Within DFT-PBEsol, AcTaO4 [Cmc21] is found to have a bulk modulus K of 143 GPa.
Heusler Pd<sub>2</sub>MnSb [#225] was studied in DFT-r2SCAN, where its largest atom-resolved magnetic moment equals 4.27 μB, its μ_0M_s equals 0.78 T, its magnitude of the spin polarization at the Fermi level equals 9 % and its energy gain of the FM state over the most stable alternative spin configuration equals 24 meV per magnetic atom. Measurements on it find an ordered moment of 4.4 μB (for Mn, magnetic and neutron diffraction study) and a saturation moment per atom of 1.1 μB (powder).
Within DFT-r2SCAN, the (101) ordered Ga<sub>0.5</sub>Al<sub>0.5</sub>N surface [#115] (remark: may be polar) is found to have a surface energy per unit area of 2.60 J m-2.
Be2InTaN4 [I-42m] was studied in r2SCAN+rVV10, where its bulk modulus K equals 175 GPa.